| formula | space group | case | measured | method | volume [Å³/atom] |
|---|---|---|---|---|---|
| AlN$_3$Sc$_2$ | I4/mmm | - | - | revPBE | 10.8 |
| CdSe$_2$Zn | R3m | - | - | DFT (PBEsol) | 25.2 |
| palladium | - | +0.75% biaxial strain in the (001) plane | unstrained Pd (Fm-3m): volume = 14.71 Å³/atom (diffraction) | GFN1-xTB (tight binding) | 15.9 |
| antifluorite Li2Se | Fm-3m | - | volume = 18.05 Å³/atom (diffraction) | PET-MAD-S 1.6 (machine-learned potential) | 17.9 |
| CSi$_7$ | P$\bar{4}$m2 | - | - | DFT (PBEsol) | 17.3 |
| B$_2$TaTi | P4/mmm | - | - | DFT (PBEsol) | 11.6 |
| α-GeTe | R3m | at 3 GPa | GeTe (Fm-3m) at ambient pressure: volume = 27.16 Å³/atom (diffraction) | DFT (PBEsol) | 24.7 |
| C$_3$Ta$_2$Ti | I4/mmm | - | - | r2SCAN meta-GGA | 10.8 |